Computed values

Q: What does r2SCAN give for LuNbO3 [P-1]?
A: The calculated direct band gap is 0.55 eV.

Q: What does r2SCAN give for the (113) surface of TiNbFe4Sn2 [P4/mmm]?
A: The E$_{surf}$ is 1.83 J/m2.

Q: What does r2SCAN+rVV10 give for InSn3Sb [C2/m]?
A: The ΔE$_{f}$ is -0.03 eV/atom.

Q: What does r2SCAN give for Ni2WAl [P-1]?
A: The cell volume per atom is 12.6 Å^3/atom.

Task: estimate the r2SCAN+rVV10 result for LiAt [Fm$\bar{3}$m, no. 225].
Answer: ΔE$_{f}$ -1.15 eV/atom

Q: What does AFQMC on cohesion (with the RPA's size correction) give for BaCdPF [P4/nmm, no. 129]?
A: The cohesive energy from auxiliary-field quantum Monte Carlo is 3.84 eV/atom and the ratio of the correlation contribution to the total cohesive energy is 37 %.

Task: estimate the r2SCAN result for SrTi$_{2}$H$_{6}$ [Pnma, no. 62].
Answer: largest atomic magnetic moment 0.52 μB, magnetization 0.00 T and Fermi-level spin polarization magnitude 0.00 %

Task: estimate the r2SCAN+U result for VSiF$_{7}$ [C2/c, no. 15] (remark: the magnetic order is undecided).
Answer: net spin moment 0.22 μB/atom

Q: What does r2SCAN give for Nb$_{3}$Al (110) [P4/mmm, no. 123]?
A: The E$_{surf}$ is 2.18 J/m2.

Task: estimate the r2SCAN result for the (10-14) surface of NbCr4C3 [R-3m].
Answer: work function 3.97 eV

Q: What does optB86b-vdW give for CO$_{2}$ [P2$_{1}$, no. 4]?
A: The calculated density is 2.20 g cm⁻³ and the energy relative to the most stable decomposition products is 245 meV per atom.
Experimentally, CO2 (solid, Pa-3) has a density of 1.627 g/cm³ (143 K).

Q: What does r2SCAN give for LaSi$_{2}$N$_{3}$ [P2$_{1}$/c, no. 14] (no spin)?
A: The cell volume per atom is 13.9 Å^3/atom.

Q: What does HSE06 give for Ba2La4Al3Ti2WO18 [P-3]?
A: The net spin moment is 0.10 μB/atom.

Task: estimate the r2SCAN result for GaAl$_{4}$N$_{5}$ [P6$_{3}$mc, no. 186].
Answer: cell volume per atom 10.6 Å^3/atom

Q: What does r2SCAN+U give for GaV$_{3}$O$_{6}$ [Ia$\bar{3}$, no. 206]?
A: The net spin moment is 0.00 μB/atom.

Task: estimate the r2SCAN result for Mn$_{2}$B [Cmcm, no. 63].
Answer: shear modulus 132 GPa and elastic modulus 295 GPa

Task: estimate the r2SCAN+rVV10 result for HfSbPS6 [P21/c].
Answer: calculated direct band gap 2.60 eV

Task: estimate the r2SCAN+rVV10 result for Te$_{4}$SO$_{4}$ [P1, no. 1] (no spin).
Answer: cell volume per atom 20.1 Å^3/atom

Task: estimate the r2SCAN result for Cs10Ge4MoS16 [Cm].
Answer: net spin moment 0.00 μB/atom

Q: What does r2SCAN give for MnAs [P4/nmm, no. 129]?
A: The net spin moment is 0.00 μB/atom.
Measurements on MnAs (hexagonal NiAs-type, P63/mmc) find a saturation moment per atom of 1.7 μB (single crystal, 0 K, magnetization).

Task: estimate the r2SCAN result for VO$_{2}$F [P2$_{1}$/c, no. 14].
Answer: cell volume per atom 11.5 Å^3/atom

Q: What does r2SCAN+U give for MnTiO3 [R3c]?
A: The B$_{0}$ is 172 GPa.
Experiment gives MnTiO3 (R3c) a bulk modulus of 158 GPa (LiNbO3 type, MnTiO3 II).

Task: estimate the r2SCAN result for Ba$_{2}$MgIrO$_{6}$ (21$\bar{3}$0) [P6$_{3}$mc, no. 186].
Answer: E$_{surf}$ 0.95 J/m2

Q: What does r2SCAN+U+rVV10 give for Sr4Mn2NCl9 [P-421m]?
A: The largest atomic magnetic moment is 3.75 μB, the magnetization is 0.00 T and the energetic preference for ferromagnetism over the lowest-lying alternative ordering is -268 meV per magnetic atom.

Q: What does r2SCAN give for Rb2CuVO4 [P21/c]?
A: The ΔE$_{f}$ is -2.06 eV/atom.

Task: estimate the HSE06 result for Cs2Te [Fm-3m].
Answer: calculated E$_{gap}$ 2.63 eV
Experiment gives Cs2Te (Pnma) a band gap of 3.2 eV (p-type).

Q: What does r2SCAN give for HfAgSn$_{2}$ [P4/mmm, no. 123]?
A: The ΔE$_{f}$ is -0.06 eV/atom.

Q: What does r2SCAN give for TiMo$_{3}$N$_{4}$ [P$\bar{3}$m1, no. 164]?
A: The calculated density is 8.22 g cm⁻³, the cohesive energy is 5.90 eV/atom and the DOS(E$_{F}$) is 0.44 per eV per atom.

Task: estimate the r2SCAN+rVV10 result for Sn4As2Se [R3m].
Answer: cell volume per atom 25.9 Å^3/atom

Task: estimate the r2SCAN+rVV10 result for NiMnS$_{2}$ [P$\bar{1}$, no. 2].
Answer: calculated density 4.05 g cm⁻³, energy relative to the most stable decomposition products 192 meV per atom and cohesive energy 4.24 eV/atom

Q: What does r2SCAN give for the (11-3) surface of Ni2Pd16B3 [C2/m]?
A: The E$_{surf}$ is 1.68 J/m2.

Task: estimate the r2SCAN result for Cr$_{5}$Ge [P4$_{2}$/mmc, no. 131].
Answer: largest atomic magnetic moment 1.81 μB, magnetization 0.00 T, Fermi-level spin polarization magnitude 0.00 % and energetic preference for ferromagnetism over the lowest-lying alternative ordering -24 meV per magnetic atom